Relaxed structures from a DFT study of Pt on Ge's site in GeSe (Pnma)

They can include metastable forms and reference structures, such as a clean host or a free molecule. Learned potentials proposed many of the starting structures, and made any amorphous part.

A periodic cell (Ge47PtSe48, charge +1, atomic moments summing to 0.8 μB), relaxed in r2SCAN+rVV10:
96
Lattice="-10.9665 0 9.0978 10.9665 0 9.0978 0 11.3908 9.0978" pbc="T T T"
Se -1.579 0.952 2.417
Ge -1.309 2.967 4.09
Se 3.813 0.967 4.446
Ge 1.332 4.748 5.047
Ge 1.334 0.958 5.06
Ge -4.145 0.944 6.27
Se 1.602 6.655 6.736
Se 1.591 2.858 6.758
Se -1.653 0.953 6.855
Se -1.654 4.762 6.868
Ge 4.095 2.876 7.277
Ge -1.43 2.85 8.573
Ge -1.369 6.666 8.572
Se 3.911 0.958 8.987
Se 3.87 4.762 9.005
Se -8.102 0.961 9.145
Se -3.947 2.836 9.115
Se 7.387 2.806 9.135
Se -3.879 6.672 9.101
Ge 1.398 0.953 9.554
Ge 1.361 4.746 9.559
Ge 1.263 8.54 9.657
Pt -10.527 0.954 10.014
Ge 6.885 0.952 10.743
Ge -4.136 0.941 10.838
Ge 6.851 4.701 10.784
Ge -4.166 4.758 10.809
Ge -4.108 8.581 10.801
Se 1.62 2.853 11.266
Se 1.597 6.631 11.293
Se -1.64 0.943 11.361
Se -9.566 2.931 11.418
Se -1.661 4.741 11.357
Se -1.633 8.504 11.422
Se 1.41 10.391 11.416
Ge -7.009 2.827 11.789
Ge 3.97 10.511 11.783
Ge 4.117 2.853 11.854
Ge -6.87 6.649 11.852
Ge 4.115 6.661 11.853
Ge -1.394 2.849 13.054
Ge -1.366 6.59 13.107
Ge -1.304 10.32 13.188
Se -7.143 4.734 13.53
Se 3.82 8.583 13.515
Se 3.837 0.951 13.563
Se -3.897 2.853 13.631
Se 3.848 4.75 13.561
Se -7.117 8.552 13.563
Se -3.828 10.447 13.644
Se 7.133 2.84 13.654
Se -3.867 6.606 13.704
Se 7.098 6.671 13.719
Ge 1.318 0.952 14.001
Ge 1.328 4.81 14.04
Ge 1.323 8.554 14.135
Ge -4.195 0.948 15.317
Ge -4.099 4.689 15.407
Ge 6.817 4.741 15.38
Ge -4.147 8.54 15.357
Ge 6.881 8.586 15.427
Se 1.477 2.885 15.708
Se -1.635 0.948 15.781
Se 1.593 6.641 15.822
Se 1.594 10.445 15.848
Se -1.557 4.686 15.972
Se -1.656 8.523 15.958
Se 9.415 8.593 15.975
Ge 4.08 6.608 16.397
Ge -6.874 6.696 16.415
Ge 4.098 10.433 16.374
Ge 3.811 2.687 16.598
Ge -7.157 10.623 16.599
Ge -1.064 2.649 17.532
Ge 9.889 10.634 17.541
Ge -1.366 6.618 17.657
Ge -1.426 10.438 17.661
Se 3.737 4.726 18.137
Se 3.866 8.537 18.089
Se -7.217 8.588 18.146
Se -3.879 6.612 18.185
Se -3.944 10.444 18.202
Se 7.37 10.48 18.234
Ge 1.255 4.769 18.748
Ge 1.36 8.564 18.651
Ge -4.173 8.519 19.894
Se 1.58 6.681 20.383
Se 1.618 10.448 20.364
Se -1.647 4.786 20.522
Se -1.668 8.537 20.453
Ge 4.115 10.447 20.95
Ge -1.368 6.692 22.206
Ge -1.388 10.428 22.15
Se -3.891 10.428 22.742
Ge 1.331 8.482 23.151
Se 1.478 10.414 24.808

A periodic cell (Ge23PtSe24, charge +1, atomic moments summing to 0.8 μB), relaxed in r2SCAN+rVV10 with forces of up to 0.13 eV/Å left:
48
Lattice="0 -3.7969 -9.0978 0 -11.3908 0 -10.9665 0 -4.5489" pbc="T T T"
Se -9.297 -12.576 -11.728
Se -9.473 -4.775 -11.577
Se -9.307 -8.625 -11.515
Ge -6.859 -8.54 -10.856
Ge -6.893 -12.38 -10.821
Ge -7.001 -4.672 -10.824
Ge -1.331 -12.392 -9.589
Ge -1.345 -8.578 -9.578
Ge -1.389 -4.763 -9.552
Se -7.249 -10.459 -9.171
Se -7.195 -6.586 -9.212
Se -7.388 -2.787 -9.082
Se -3.809 -12.403 -9.034
Se -3.827 -8.598 -9.04
Se -3.867 -4.805 -9.038
Ge -9.662 -6.61 -8.588
Ge -9.679 -10.43 -8.474
Ge -9.822 -2.799 -8.334
Ge -4.116 -10.514 -7.373
Ge -4.145 -6.718 -7.363
Ge -4.174 -2.918 -7.348
Se -9.275 -8.493 -6.92
Se -9.317 -4.759 -6.855
Se -1.643 -10.476 -6.772
Se -1.706 -2.875 -6.773
Se -1.665 -6.669 -6.736
Se -9.267 -12.033 -6.489
Ge -6.715 -8.344 -6.443
Ge -6.704 -12.28 -6.315
Ge -6.783 -4.629 -6.294
Ge -1.326 -12.374 -5.109
Ge -1.319 -8.572 -5.078
Ge -1.293 -4.735 -5.095
Se -6.97 -10.254 -4.797
Se -7.09 -6.591 -4.658
Se -7.128 -2.772 -4.587
Se -3.8 -12.399 -4.485
Se -3.788 -8.613 -4.482
Se -3.745 -4.806 -4.472
Pt -9.274 -10.616 -4.278
Ge -9.585 -6.716 -4.158
Ge -9.637 -2.923 -4.091
Ge -4.136 -10.515 -2.787
Ge -4.126 -6.717 -2.802
Ge -4.14 -2.916 -2.82
Se -1.672 -10.494 -2.176
Se -1.659 -6.685 -2.17
Se -1.67 -2.868 -2.142

A periodic cell (Ge23PtSe24, charge +2), relaxed in HSE06:
48
Lattice="0 -3.7969 -9.0978 0 -11.3908 0 -10.9665 0 -4.5489" pbc="T T T"
Ge -9.818 -10.397 -13.031
Ge -9.848 -6.598 -13.019
Pt -10.529 -14.187 -12.752
Se -9.412 -8.494 -11.389
Se -9.562 -4.686 -11.352
Se -9.569 -12.31 -11.335
Ge -6.987 -12.345 -11.057
Ge -6.975 -4.552 -11.089
Ge -6.876 -8.451 -11.027
Ge -1.155 -8.547 -9.534
Se -7.078 -10.417 -9.362
Se -7.072 -6.492 -9.382
Se -7.124 -2.778 -9.286
Se -3.465 -12.446 -9.006
Se -3.631 -8.588 -9.049
Se -3.367 -4.77 -9.044
Ge -9.505 -10.395 -8.794
Ge -9.5 -6.56 -8.765
Ge -9.557 -2.862 -8.709
Ge -4.053 -10.511 -7.405
Ge -4.043 -6.664 -7.425
Ge -4.002 -2.947 -7.449
Se -9.364 -12.31 -7.089
Se -9.296 -8.49 -7.127
Se -9.246 -4.729 -7.015
Se -1.644 -10.446 -6.702
Se -1.644 -6.694 -6.691
Se -1.582 -2.875 -6.654
Ge -6.886 -4.681 -6.214
Ge -7.131 -12.121 -6.082
Ge -7.073 -8.637 -6.05
Ge -1.248 -12.282 -4.994
Ge -1.312 -8.572 -5
Ge -1.175 -4.872 -4.972
Se -7.387 -6.588 -4.559
Se -7.431 -2.764 -4.568
Se -3.717 -12.457 -4.5
Se -8.138 -10.369 -4.5
Se -3.773 -8.609 -4.439
Se -3.632 -4.827 -4.319
Ge -4.051 -10.562 -2.81
Ge -3.99 -6.774 -2.675
Ge -3.938 -2.889 -2.697
Se -1.528 -10.488 -2.367
Se -1.419 -2.836 -2.139
Se -1.464 -6.745 -2.038
Ge -1.084 -8.805 -0.595
Ge -0.941 -0.813 -0.64

A periodic cell (Ge23PtSe24, charge +1, net moment 1 μB), relaxed in HSE06 with forces of up to 0.11 eV/Å left:
48
Lattice="0 -3.7969 -9.0978 0 -11.3908 0 -10.9665 0 -4.5489" pbc="T T T"
Ge -9.764 -10.409 -13.048
Ge -9.78 -6.621 -13.044
Pt -10.477 -14.213 -12.695
Se -9.369 -8.51 -11.412
Se -9.514 -12.257 -11.327
Se -9.499 -4.778 -11.324
Ge -6.976 -12.326 -10.999
Ge -6.952 -4.622 -11.019
Ge -6.84 -8.483 -10.947
Se -7.132 -10.421 -9.282
Se -7.079 -6.551 -9.284
Se -7.137 -2.795 -9.262
Se -3.655 -8.584 -9.056
Se -3.374 -4.76 -9.051
Se -3.416 -12.419 -9.046
Ge -9.585 -10.392 -8.742
Ge -9.537 -6.564 -8.742
Ge -9.579 -2.871 -8.711
Ge -3.959 -2.913 -7.478
Ge -4.052 -10.526 -7.426
Ge -4.044 -6.651 -7.434
Se -9.38 -12.335 -7.072
Se -9.353 -8.479 -7.057
Se -9.278 -4.725 -6.997
Se -1.644 -10.415 -6.693
Se -1.647 -6.696 -6.682
Se -1.539 -2.869 -6.672
Ge -6.885 -4.699 -6.259
Ge -7.125 -12.124 -6.087
Ge -7.098 -8.665 -6.065
Ge -1.244 -12.269 -5.012
Ge -1.375 -8.555 -4.97
Ge -1.224 -4.867 -4.966
Se -7.333 -6.603 -4.581
Se -7.356 -2.788 -4.597
Se -3.715 -12.431 -4.5
Se -8.116 -10.407 -4.468
Se -3.842 -8.589 -4.445
Se -3.689 -4.782 -4.401
Ge -4.054 -10.544 -2.791
Ge -4.042 -6.717 -2.721
Ge -3.967 -2.876 -2.726
Se -1.534 -10.459 -2.387
Se -1.454 -2.844 -2.179
Se -1.524 -6.71 -2.145
Ge -0.917 -0.795 -0.661
Ge -0.98 -8.758 -0.627
Ge -1.185 -4.769 -0.507

A periodic cell (Ge23PtSe24), relaxed in HSE06 with forces of up to 0.11 eV/Å left:
48
Lattice="0 -3.7969 -9.0978 0 -11.3908 0 -10.9665 0 -4.5489" pbc="T T T"
Ge -9.582 -10.36 -13.063
Ge -9.63 -6.596 -12.883
Se -9.524 -12.314 -11.423
Se -9.143 -8.499 -11.3
Se -9.239 -4.794 -11.18
Ge -6.981 -12.395 -10.992
Ge -6.686 -8.539 -10.733
Ge -6.776 -4.764 -10.724
Ge -1.239 -8.575 -9.557
Ge -1.225 -4.817 -9.576
Se -7.082 -10.541 -9.198
Se -7.092 -2.772 -9.158
Se -3.713 -8.648 -8.989
Se -6.951 -6.674 -8.987
Se -3.696 -4.843 -8.982
Se -3.512 -12.448 -8.923
Ge -9.476 -6.432 -8.924
Ge -9.558 -10.518 -8.72
Ge -9.568 -2.832 -8.649
Ge -4.026 -10.537 -7.301
Ge -4.063 -6.753 -7.318
Ge -4.049 -2.983 -7.284
Se -9.385 -12.339 -6.966
Se -9.251 -8.667 -7.025
Se -9.273 -4.726 -7.014
Se -1.587 -10.504 -6.69
Se -1.596 -6.724 -6.674
Se -1.622 -2.963 -6.638
Ge -6.851 -4.645 -6.283
Ge -7.029 -12.172 -6.211
Ge -6.787 -8.535 -6.246
Ge -1.304 -12.42 -5.012
Ge -1.295 -8.617 -4.991
Ge -1.293 -4.835 -4.97
Pt -9.811 -9.162 -4.695
Se -7.138 -6.566 -4.639
Se -7.233 -2.743 -4.583
Se -3.794 -12.436 -4.459
Se -7.615 -10.267 -4.543
Se -3.789 -8.637 -4.472
Se -3.755 -4.868 -4.397
Ge -4.156 -10.532 -2.794
Ge -4.084 -6.789 -2.738
Ge -4.1 -2.938 -2.748
Se -1.67 -10.543 -2.209
Se -1.613 -2.904 -2.151
Se -1.562 -6.728 -2.148
Ge -1.199 -8.672 -0.673

A periodic cell (Ge23PtSe24, charge -1, net moment 1 μB), relaxed in HSE06:
48
Lattice="0 -3.7969 -9.0978 0 -11.3908 0 -10.9665 0 -4.5489" pbc="T T T"
Ge -9.813 -10.403 -12.992
Ge -9.814 -6.631 -12.946
Pt -10.542 -14.268 -12.664
Se -9.312 -8.525 -11.361
Se -9.467 -12.207 -11.268
Se -9.414 -4.845 -11.23
Ge -6.967 -12.29 -10.977
Ge -6.913 -4.683 -10.973
Ge -6.765 -8.495 -10.882
Se -7.122 -2.797 -9.268
Se -7.077 -10.412 -9.219
Se -7.031 -6.598 -9.197
Se -3.304 -12.389 -9.126
Se -3.642 -8.571 -9.061
Se -3.281 -4.77 -9.042
Ge -9.532 -6.583 -8.86
Ge -9.58 -10.393 -8.816
Ge -9.591 -2.862 -8.8
Ge -3.995 -10.568 -7.486
Ge -3.912 -2.867 -7.547
Ge -3.957 -6.624 -7.417
Se -9.401 -12.337 -7.138
Se -9.389 -8.479 -7.085
Se -9.355 -4.733 -7.09
Se -1.619 -10.417 -6.663
Se -1.602 -6.72 -6.578
Se -1.555 -2.883 -6.626
Ge -6.966 -4.707 -6.311
Ge -7.162 -12.119 -6.098
Ge -7.156 -8.688 -6.091
Ge -1.289 -12.298 -4.989
Ge -1.431 -8.586 -4.884
Ge -1.37 -4.921 -4.724
Se -7.389 -6.602 -4.632
Se -3.877 -4.744 -4.612
Se -7.414 -2.803 -4.641
Se -3.775 -12.374 -4.507
Se -8.186 -10.442 -4.486
Se -3.923 -8.639 -4.459
Ge -4.179 -6.664 -2.868
Ge -4.049 -2.899 -2.838
Ge -4 -10.532 -2.711
Se -1.716 -6.641 -2.416
Se -1.581 -2.87 -2.359
Se -1.484 -10.446 -2.349
Ge -1.246 -4.783 -0.774
Ge -0.742 -0.738 -0.593
Ge -0.73 -8.787 -0.518

A periodic cell (Ge23PtSe24, charge -2), relaxed in HSE06:
48
Lattice="0 -3.7969 -9.0978 0 -11.3908 0 -10.9665 0 -4.5489" pbc="T T T"
Ge -9.768 -10.368 -12.945
Ge -9.761 -6.647 -12.915
Pt -10.616 -14.297 -12.669
Se -9.211 -8.5 -11.289
Se -9.39 -12.176 -11.241
Se -9.373 -4.825 -11.227
Ge -6.921 -12.251 -10.92
Ge -6.884 -4.659 -10.949
Ge -6.68 -8.475 -10.809
Se -6.996 -6.557 -9.156
Se -7.117 -2.781 -9.237
Se -3.36 -12.424 -9.126
Se -7.016 -10.383 -9.147
Se -3.701 -8.593 -9.084
Se -3.331 -4.791 -9.039
Ge -9.538 -10.369 -8.859
Ge -9.511 -6.558 -8.873
Ge -9.592 -2.837 -8.795
Ge -3.995 -10.59 -7.484
Ge -3.975 -2.897 -7.529
Ge -3.966 -6.64 -7.415
Se -9.403 -12.308 -7.16
Se -9.392 -8.449 -7.1
Se -9.359 -4.708 -7.081
Se -1.598 -10.441 -6.699
Se -1.599 -6.742 -6.598
Se -1.59 -2.9 -6.616
Ge -6.963 -4.692 -6.318
Ge -7.167 -12.086 -6.105
Ge -7.167 -8.676 -6.108
Ge -1.294 -12.317 -5.006
Ge -1.437 -8.606 -4.909
Ge -1.407 -4.929 -4.703
Se -3.926 -4.77 -4.682
Se -7.35 -6.591 -4.636
Se -7.369 -2.779 -4.645
Se -3.786 -12.359 -4.528
Se -8.229 -10.43 -4.515
Se -3.933 -8.673 -4.481
Ge -4.215 -6.674 -2.922
Ge -4.092 -2.921 -2.909
Ge -3.971 -10.536 -2.695
Se -1.772 -6.664 -2.459
Se -1.658 -2.929 -2.437
Se -1.463 -10.459 -2.313
Ge -1.313 -4.806 -0.819
Ge -0.714 -0.778 -0.556
Ge -0.748 -8.79 -0.462

A periodic cell (Ge23PtSe24, charge -3, net moment 1 μB), relaxed in HSE06:
48
Lattice="0 -3.7969 -9.0978 0 -11.3908 0 -10.9665 0 -4.5489" pbc="T T T"
Ge -9.762 -10.374 -12.954
Ge -9.745 -6.642 -12.93
Pt -10.655 -14.298 -12.67
Se -9.402 -12.212 -11.284
Se -9.195 -8.501 -11.292
Se -9.364 -4.796 -11.278
Ge -6.932 -12.26 -10.951
Ge -6.884 -4.648 -10.988
Ge -6.67 -8.481 -10.783
Se -7.119 -2.786 -9.261
Se -6.985 -6.546 -9.157
Se -3.369 -12.45 -9.079
Se -7.017 -10.4 -9.14
Se -3.741 -8.61 -9.078
Se -3.333 -4.757 -9.009
Ge -9.496 -6.567 -8.857
Ge -9.534 -10.373 -8.827
Ge -9.588 -2.811 -8.77
Ge -3.997 -10.607 -7.463
Ge -4.006 -2.898 -7.466
Ge -3.971 -6.631 -7.414
Se -9.359 -12.298 -7.126
Se -9.346 -8.457 -7.089
Se -9.36 -4.7 -7.066
Se -1.609 -10.461 -6.667
Se -1.618 -6.729 -6.601
Se -1.647 -2.9 -6.51
Ge -6.956 -4.684 -6.305
Ge -7.035 -8.626 -6.181
Ge -7.039 -12.103 -6.145
Ge -1.363 -12.336 -4.931
Ge -1.456 -8.593 -4.914
Se -4.013 -4.811 -4.693
Se -7.98 -10.396 -4.579
Se -7.336 -6.595 -4.637
Ge -1.485 -4.877 -4.635
Se -7.336 -2.769 -4.633
Se -3.858 -12.341 -4.511
Se -3.956 -8.671 -4.492
Ge -4.272 -6.686 -2.925
Ge -4.187 -2.943 -2.939
Ge -4.017 -10.52 -2.683
Se -1.835 -6.685 -2.451
Se -1.759 -2.961 -2.473
Se -1.507 -10.458 -2.332
Ge -1.374 -4.82 -0.836
Ge -0.746 -8.845 -0.455
Ge -0.705 -0.725 -0.53

A periodic cell (Ge23PtSe24, charge +2), relaxed in DD-RSH-CAM:
48
Lattice="0 -3.7969 -9.0978 0 -11.3908 0 -10.9665 0 -4.5489" pbc="T T T"
Ge -9.846 -10.388 -13.01
Ge -9.868 -6.592 -13.004
Pt -10.51 -14.175 -12.727
Se -9.414 -8.485 -11.366
Se -9.55 -12.281 -11.306
Se -9.559 -4.694 -11.335
Ge -6.956 -12.329 -11.059
Ge -6.964 -4.556 -11.085
Ge -6.855 -8.446 -11.032
Ge -1.152 -8.551 -9.568
Se -7.027 -10.403 -9.35
Se -7.039 -6.5 -9.371
Se -7.104 -2.768 -9.283
Se -3.625 -8.602 -9.056
Se -3.462 -12.436 -9.018
Se -3.375 -4.778 -9.044
Ge -9.464 -10.401 -8.812
Ge -9.486 -6.551 -8.786
Ge -9.555 -2.858 -8.719
Ge -4.009 -2.941 -7.451
Ge -4.072 -10.52 -7.407
Ge -4.068 -6.679 -7.439
Se -9.361 -12.301 -7.095
Se -9.299 -8.488 -7.147
Se -9.244 -4.723 -7.024
Se -1.651 -10.447 -6.698
Se -1.665 -6.703 -6.682
Se -1.582 -2.879 -6.655
Ge -6.873 -4.686 -6.211
Ge -7.117 -12.116 -6.071
Ge -7.065 -8.634 -6.047
Ge -1.263 -12.294 -4.991
Ge -1.31 -8.577 -4.995
Ge -1.196 -4.87 -4.967
Se -7.406 -6.586 -4.555
Se -7.442 -2.765 -4.569
Se -3.739 -12.465 -4.503
Se -8.128 -10.361 -4.486
Se -3.777 -8.613 -4.434
Se -3.668 -4.825 -4.343
Ge -4.064 -10.572 -2.798
Ge -4.012 -6.766 -2.68
Ge -3.968 -2.901 -2.701
Se -1.528 -10.499 -2.359
Se -1.436 -2.852 -2.165
Se -1.479 -6.74 -2.062
Ge -1.062 -8.797 -0.596
Ge -0.925 -0.838 -0.633

A periodic cell (Ge23PtSe24, charge +1, net moment 1 μB), relaxed in DD-RSH-CAM:
48
Lattice="0 -3.7969 -9.0978 0 -11.3908 0 -10.9665 0 -4.5489" pbc="T T T"
Ge -9.776 -10.413 -13.04
Ge -9.791 -6.618 -13.038
Pt -10.472 -14.209 -12.697
Se -9.369 -8.51 -11.406
Se -9.504 -12.257 -11.315
Se -9.491 -4.779 -11.314
Ge -6.96 -12.323 -10.995
Ge -6.94 -4.623 -11.016
Ge -6.826 -8.48 -10.946
Se -7.122 -10.417 -9.275
Se -7.069 -6.553 -9.273
Se -7.131 -2.795 -9.255
Se -3.42 -12.411 -9.051
Se -3.652 -8.588 -9.06
Se -3.378 -4.766 -9.054
Ge -9.587 -10.391 -8.746
Ge -9.54 -6.564 -8.747
Ge -9.585 -2.871 -8.713
Ge -3.972 -2.912 -7.485
Ge -4.068 -10.527 -7.425
Ge -4.061 -6.656 -7.438
Se -9.377 -12.334 -7.071
Se -9.348 -8.48 -7.054
Se -9.275 -4.726 -6.999
Se -1.651 -10.415 -6.693
Se -1.656 -6.695 -6.684
Se -1.551 -2.868 -6.677
Ge -6.872 -4.7 -6.26
Ge -7.113 -12.124 -6.083
Ge -7.084 -8.662 -6.06
Ge -1.238 -12.275 -5.014
Ge -1.372 -8.553 -4.968
Ge -1.22 -4.861 -4.969
Se -7.335 -6.599 -4.573
Se -7.356 -2.791 -4.594
Se -3.719 -12.432 -4.503
Se -8.103 -10.407 -4.466
Se -3.848 -8.591 -4.447
Se -3.698 -4.784 -4.41
Ge -4.063 -10.547 -2.786
Ge -4.063 -6.715 -2.724
Ge -3.986 -2.881 -2.73
Se -1.532 -10.46 -2.386
Se -1.536 -6.702 -2.157
Se -1.462 -2.85 -2.189
Ge -0.904 -0.809 -0.666
Ge -0.971 -8.742 -0.634
Ge -1.175 -4.769 -0.513

A periodic cell (Ge23PtSe24), relaxed in DD-RSH-CAM:
48
Lattice="0 -3.7969 -9.0978 0 -11.3908 0 -10.9665 0 -4.5489" pbc="T T T"
Ge -9.587 -10.36 -13.054
Ge -9.642 -6.593 -12.885
Se -9.524 -12.318 -11.415
Se -9.141 -8.497 -11.299
Se -9.238 -4.787 -11.181
Ge -6.971 -12.396 -10.995
Ge -6.674 -8.539 -10.731
Ge -6.766 -4.761 -10.723
Ge -1.227 -8.573 -9.555
Ge -1.214 -4.818 -9.574
Se -7.079 -10.541 -9.195
Se -7.09 -2.77 -9.153
Se -3.713 -8.65 -8.993
Se -6.948 -6.672 -8.983
Se -3.696 -4.843 -8.986
Se -3.524 -12.448 -8.925
Ge -9.483 -6.434 -8.929
Ge -9.565 -10.513 -8.722
Ge -9.575 -2.833 -8.65
Ge -4.038 -10.537 -7.298
Ge -4.072 -6.755 -7.319
Ge -4.061 -2.985 -7.283
Se -9.385 -12.338 -6.965
Se -9.253 -8.659 -7.026
Se -9.273 -4.731 -7.014
Se -1.587 -10.504 -6.695
Se -1.596 -6.725 -6.678
Se -1.625 -2.962 -6.642
Ge -6.844 -4.645 -6.283
Ge -7.019 -12.173 -6.215
Ge -6.779 -8.537 -6.246
Ge -1.296 -12.419 -5.012
Ge -1.287 -8.618 -4.989
Ge -1.284 -4.834 -4.972
Pt -9.804 -9.164 -4.691
Se -7.138 -6.567 -4.633
Se -7.234 -2.742 -4.579
Se -3.798 -12.437 -4.466
Se -7.604 -10.274 -4.54
Se -3.791 -8.639 -4.477
Se -3.754 -4.87 -4.4
Ge -4.169 -10.533 -2.794
Ge -4.095 -6.791 -2.736
Ge -4.109 -2.938 -2.748
Se -1.675 -10.546 -2.212
Se -1.563 -6.723 -2.15
Se -1.614 -2.904 -2.153
Ge -1.201 -8.671 -0.674

A periodic cell (Ge23PtSe24, charge -1, net moment 1 μB), relaxed in DD-RSH-CAM:
48
Lattice="0 -3.7969 -9.0978 0 -11.3908 0 -10.9665 0 -4.5489" pbc="T T T"
Ge -9.825 -10.407 -12.985
Ge -9.824 -6.628 -12.941
Pt -10.55 -14.27 -12.674
Se -9.312 -8.525 -11.357
Se -9.458 -12.206 -11.259
Se -9.406 -4.842 -11.225
Ge -6.955 -12.285 -10.969
Ge -6.901 -4.683 -10.973
Ge -6.751 -8.492 -10.877
Se -7.114 -2.799 -9.261
Se -7.065 -10.405 -9.207
Se -7.023 -6.598 -9.186
Se -3.308 -12.384 -9.131
Se -3.636 -8.569 -9.063
Se -3.284 -4.778 -9.05
Ge -9.534 -6.584 -8.868
Ge -9.583 -10.393 -8.827
Ge -9.594 -2.859 -8.806
Ge -3.927 -2.872 -7.552
Ge -4.007 -10.565 -7.486
Ge -3.969 -6.625 -7.415
Se -9.396 -12.334 -7.14
Se -9.382 -8.482 -7.083
Se -9.353 -4.733 -7.094
Se -1.622 -10.417 -6.66
Se -1.604 -6.72 -6.577
Se -1.57 -2.885 -6.628
Ge -6.956 -4.708 -6.311
Ge -7.147 -12.116 -6.097
Ge -7.138 -8.683 -6.089
Ge -1.285 -12.305 -4.989
Ge -1.429 -8.586 -4.877
Ge -1.362 -4.915 -4.729
Se -7.392 -6.599 -4.624
Se -3.877 -4.747 -4.611
Se -7.417 -2.804 -4.64
Se -3.784 -12.373 -4.509
Se -8.176 -10.44 -4.488
Se -3.934 -8.64 -4.464
Ge -4.197 -6.67 -2.865
Ge -4.062 -2.899 -2.838
Ge -4.02 -10.532 -2.709
Se -1.491 -10.447 -2.357
Se -1.72 -6.643 -2.411
Se -1.579 -2.868 -2.359
Ge -1.229 -4.782 -0.768
Ge -0.737 -0.753 -0.609
Ge -0.733 -8.78 -0.533

A periodic cell (Ge23PtSe24, charge -2), relaxed in DD-RSH-CAM:
48
Lattice="0 -3.7969 -9.0978 0 -11.3908 0 -10.9665 0 -4.5489" pbc="T T T"
Ge -9.782 -10.37 -12.944
Ge -9.77 -6.645 -12.913
Pt -10.628 -14.302 -12.676
Se -9.208 -8.499 -11.285
Se -9.384 -12.177 -11.237
Se -9.364 -4.823 -11.225
Ge -6.91 -12.25 -10.917
Ge -6.871 -4.66 -10.949
Ge -6.665 -8.473 -10.804
Se -7.113 -2.782 -9.231
Se -3.367 -12.422 -9.132
Se -7.007 -10.381 -9.139
Se -3.7 -8.591 -9.085
Se -6.987 -6.557 -9.145
Se -3.332 -4.798 -9.047
Ge -9.541 -10.37 -8.87
Ge -9.513 -6.558 -8.882
Ge -9.597 -2.835 -8.798
Ge -4.006 -10.588 -7.483
Ge -3.99 -2.903 -7.531
Ge -3.975 -6.641 -7.413
Se -9.4 -12.304 -7.159
Se -9.385 -8.453 -7.1
Se -9.356 -4.707 -7.082
Se -1.6 -10.441 -6.699
Se -1.6 -6.742 -6.598
Se -1.604 -2.901 -6.615
Ge -6.952 -4.693 -6.319
Ge -7.152 -12.084 -6.105
Ge -7.149 -8.672 -6.108
Ge -1.29 -12.321 -5.005
Ge -1.433 -8.606 -4.903
Ge -1.398 -4.926 -4.705
Se -3.926 -4.77 -4.677
Se -7.351 -6.589 -4.63
Se -7.37 -2.779 -4.645
Se -3.795 -12.357 -4.53
Se -8.219 -10.428 -4.516
Se -3.943 -8.672 -4.487
Ge -4.231 -6.68 -2.918
Ge -4.1 -2.917 -2.906
Ge -3.991 -10.534 -2.694
Se -1.776 -6.666 -2.453
Se -1.65 -2.923 -2.434
Se -1.47 -10.458 -2.322
Ge -1.299 -4.806 -0.81
Ge -0.713 -0.788 -0.574
Ge -0.754 -8.785 -0.471

A periodic cell (Ge23PtSe24, charge -3, net moment 1 μB), relaxed in DD-RSH-CAM:
48
Lattice="0 -3.7969 -9.0978 0 -11.3908 0 -10.9665 0 -4.5489" pbc="T T T"
Ge -9.777 -10.376 -12.951
Ge -9.757 -6.641 -12.929
Pt -10.662 -14.301 -12.677
Se -9.395 -12.211 -11.277
Se -9.192 -8.501 -11.287
Se -9.354 -4.796 -11.273
Ge -6.87 -4.65 -10.986
Ge -6.92 -12.257 -10.946
Ge -6.654 -8.48 -10.778
Se -7.113 -2.787 -9.254
Se -3.373 -12.448 -9.088
Se -7.008 -10.398 -9.129
Se -3.74 -8.609 -9.079
Se -6.976 -6.547 -9.145
Se -3.334 -4.763 -9.018
Ge -9.499 -6.566 -8.866
Ge -9.536 -10.373 -8.838
Ge -9.593 -2.81 -8.771
Ge -4.007 -10.606 -7.462
Ge -4.021 -2.902 -7.47
Ge -3.979 -6.632 -7.412
Se -9.36 -12.295 -7.122
Se -9.343 -8.459 -7.088
Se -9.359 -4.7 -7.065
Se -1.608 -10.461 -6.67
Se -1.617 -6.729 -6.603
Se -1.658 -2.901 -6.513
Ge -6.946 -4.686 -6.307
Ge -7.025 -8.621 -6.18
Ge -7.029 -12.103 -6.145
Ge -1.359 -12.34 -4.931
Ge -1.451 -8.594 -4.908
Se -4.014 -4.811 -4.694
Se -7.967 -10.395 -4.574
Se -7.339 -6.593 -4.632
Ge -1.478 -4.875 -4.635
Se -7.337 -2.769 -4.632
Se -3.866 -12.34 -4.516
Se -3.964 -8.67 -4.497
Ge -4.287 -6.689 -2.924
Ge -4.197 -2.941 -2.94
Ge -4.037 -10.52 -2.683
Se -1.755 -2.956 -2.472
Se -1.836 -6.686 -2.446
Se -1.514 -10.459 -2.341
Ge -1.36 -4.818 -0.826
Ge -0.75 -8.841 -0.465
Ge -0.705 -0.734 -0.546
